Crystal, Space group, Functional, Bulk modulus B0 [GPa], observed
Nb6GeSb, Pm-3, r²SCAN, 182, -
GdCo2B6, Immm, r²SCAN, 238, -
YbMg(CO3)2, R-3, r²SCAN, 100, -
BeNiF6, R-3, r2SCAN+U, 79, -
Ga2SnSiS6, P1, r2SCAN+rVV10, 28, -
NaZr2TiN4, Cmmm, r²SCAN, 224, -
Ca2LaSbO6, Pc, r²SCAN, 135, -
Lu5Re2C7, Cmmm, r²SCAN, 178, -
TbZrS2, R-3m, r²SCAN, 120, -
MgTiN2, R-3m, r²SCAN, 218, -
ThCoSi2, Cmcm, r²SCAN, 148, -
tetragonal potassium copper trifluoride, I4/mcm, r2SCAN+rVV10, 70, -
ErNb4C5, C2/m, r²SCAN, 268, -
Hg3V2O8, P-1, r2SCAN+rVV10, 68, -
SmNbO4, C2/c, r²SCAN, 139, -
Mg3TiN3F, R3m, r²SCAN, 147, -
YZn12, I4/mmm, r²SCAN, 95, -
Nd2CuO4-type La2PdO4, -, r²SCAN, 139, -
K2NiF5, P4/mmm, r2SCAN+U, 30, -
CeRu4P12, Im-3, r²SCAN, 174, -
RbF3, Cmcm, r2SCAN+rVV10, 28, -
weberite-type Ho3TaO7, -, r²SCAN, 157, -
Na2TlLuO4, P2/c, r²SCAN, 82, -
low-temperature monoclinic bismuth(III) phosphate, -, r²SCAN, 108, "bulk modulus = 101 GPa (monazite-type monoclinic (phase II), 300 K, high-pressure powder XRD)"